DFT results

| crystal | space group | case | theory | mean atomic volume [Å3/atom] | expt. |
|---|---|---|---|---|---|
| SnSi5C2 | Cm | +3% biaxial strain in the (001) plane | RPBE | 18 | - |
| AsGaIn2P2 | P3m1, trigonal | - | BLYP | 27 | - |
| 1T-hafnium disulfide | - | (0001) in-plane biaxial strain of +1.6% | PBE+D3(BJ) | 22 | - |
| Hf2Ag | Cmmm | - | DFT-PBE | 21 | - |
| AuInO | Cmme, orthorhombic | 12 GPa | DFT-r2SCAN | 17 | - |
| Ge2Si2WZr | Amm2, orthorhombic | - | PET-OMat-S (machine-learned potential) | 16 | - |
| PdNiGeSi | Pm | +1.5% biaxial strain in the (001) plane | DFT-PBEsol | 14 | - |
| HfZrO4 | Pc | -2.4% biaxial strain in the (001) plane | DFT-PBE | 11 | - |
| NbMo3 | Pm-3m | - | TPSS | 17 | - |
| K2TaCl6 | Fm-3m | +2% uniaxial strain along [110] | DFT-r2SCAN | 27 | unstrained K2TaCl6 (Fm-3m): volume = 27.72 Å³/atom (293 K, diffraction) |
| Ga4TeSe2S | Cm | +2.4% biaxial strain in the (001) plane | rev-vdW-DF2 | 25 | - |
| ordered Ge0.5625Si0.4375 | Pm, monoclinic | - | Tersoff (force field) | 21 | - |
| ordered Sn0.1Ge0.9 | Imm2, orthorhombic | - | PET-OMat-S (machine-learned potential) | 25 | - |
| K2Se5Sn2 | C2/c, monoclinic | (010) in-plane biaxial strain of +1% | DFT-PBEsol | 30 | - |
| Ti3W2VN6 | Amm2 | at 6 GPa | DFT (LDA) | 9 | - |
| HfGe2TiO8 | Pmm2 | - | PBE+D3(BJ) | 11 | - |